{"formula": "ThCo2As2", "sg": "P4/nmm", "case": "no spin", "xc": "DFT-r2SCAN", "formation enthalpy [eV atom⁻¹]": -0.72}
{"formula": "monoclinic K4WO4Te", "sg": "#8", "xc": "r2SCAN+rVV10", "formation enthalpy [eV atom⁻¹]": -1.93}
{"formula": "hexagonal Sr3SnTeS7", "sg": "#173", "xc": "r2SCANh", "formation enthalpy [eV atom⁻¹]": -1.39}
{"formula": "orthorhombic Ba2LaCu2AuO7", "sg": "#47", "xc": "DFT-r2SCAN", "formation enthalpy [eV atom⁻¹]": -1.96}
{"formula": "antifluorite Na2Se", "xc": "DFT-r2SCAN", "formation enthalpy [eV atom⁻¹]": -1.27, "experiment": "formation enthalpy = -342 kJ/mol, or -1.18 eV/atom (298 K, thermochemical tables)"}
{"formula": "tetragonal YAg2", "sg": "#139", "xc": "DFT-r2SCAN", "formation enthalpy [eV atom⁻¹]": -0.32, "experiment": "formation enthalpy = -79.8 kJ/mol (high-temperature direct synthesis calorimetry)"}
{"formula": "orthorhombic MnThTe3", "sg": "#63", "xc": "DFT-r2SCAN", "formation enthalpy [eV atom⁻¹]": -1.10}
{"formula": "rhombohedral CaMnTc2O6", "sg": "#146", "xc": "DFT-HSE06", "formation enthalpy [eV atom⁻¹]": -1.98}